Calculations on triclinic Bi3SbGe2O10 (P1, No. 1) with MACE-MPA-0 (machine-learned potential) yield a heat of formation of -1.6 eV/atom.

With vdW-DF3-opt1, we obtain for monoclinic ZrSn2S2Se4 (C2/m, No. 12) an atomic volume of 25 Å^3/atom.

With r2SCAN+D3(BJ), we obtain for white P (P-1, No. 2) (external pressure of 0.5 GPa) an atomic volume of 25 Å^3/atom. As measured, P (P-1) at ambient pressure has a volume of 26.47 Å³/atom (158 K, diffraction).

With HSEsol, we obtain for orthorhombic NiGe (Pnma) (+2% uniaxial strain along [001], other dimensions held) a calculated band gap E_g of 0.0 eV.

With PET-OMat-S (machine-learned potential), we obtain for HgIn2Se4 (P-42m) (remark: without LO-TO splitting) a highest optical phonon frequency at Γ of 196 cm⁻¹.

With r2SCAN+rVV10, we obtain for PbMg3SeTe3 (Pmm2) a heat of formation of -0.9 eV/atom.

With rSCAN, we obtain for tetragonal intermetallic PdIn2 (I4/mcm, No. 140) an atomic volume of 21 Å^3/atom.

Calculations on rhombohedral zirconium molybdenum sulfide ZrMoS4 (R3m, No. 160) with r2SCAN+D3(BJ) yield a heat of formation of -1.3 eV/atom.

Calculations on monoclinic CdAsS2Br (C2/m, No. 12) with r2SCAN+D4 yield a lowest Γ-point phonon frequency excluding acoustic modes (imaginary reported as negative) of -28.33 cm⁻¹.

With GGA-PBEsol, we obtain for tetragonal intermetallic Li2HfIn3 (P4/mmm, No. 123) a N(E) within ~0.4 eV of E_F of 0.393 states/eV per atom and a maximum zone-centre phonon frequency ω_max of the modelled cell of 339.7 cm⁻¹.

With r²SCAN, we obtain for tetragonal intermetallic CrMoPd8 (P4/m, No. 83) (lattice fixed to that of CrMoNi8) a N(E) within ~0.2 eV of E_F of 0.632 states/eV per atom.

With SCAN+rVV10, we obtain for rhombohedral magnesium scandium oxide MgSc2O4 (R3m, No. 160) a heat of formation of -3.7 eV/atom.